| Compound | Space group | Method | Result | observed |
|---|---|---|---|---|
| tetragonal CsAuI3 | - | PBE | ρ 5.263 g/cm3; mean distance to the closest neighbouring atom 3.004 Å; a 8.462 Å; cell length c 12.52 Å | a = 8.285, c = 12.085 Å (tetragonal distorted perovskite, single crystal, 298 K, single-crystal X-ray diffraction) |
| BaSrNb6O12 | R3m | r2SCAN | ρ 6.655 g/cm3; mean distance to the closest neighbouring atom 2.124 Å; a 12.18 Å; cell length c 5.679 Å; average distance d_avg from Sr to the 8 nearest atoms 2.629 Å; average distance d_avg from Ba to the 8 nearest atoms 2.688 Å | - |
| ilmenite-type MgGeO3 | - | LDA | ρ 5.065 g/cm3; mean distance to the closest neighbouring atom 1.887 Å; a 4.919 Å; cell length c 13.61 Å; average distance d_avg from Ge to the 6 nearest atoms 1.901 Å | density 4.97 g/cm³ (ilmenite), a = 4.937, c = 13.741 Å (298 K, X-ray powder diffraction) |
| La3ScO6 | R3, no. 146 | PBEsol | ρ 6.031 g/cm3; mean distance to the closest neighbouring atom 2.206 Å; a 5.977 Å; cell length c 14.89 Å; average distance d_avg from La to the 6 nearest atoms 2.427 Å | - |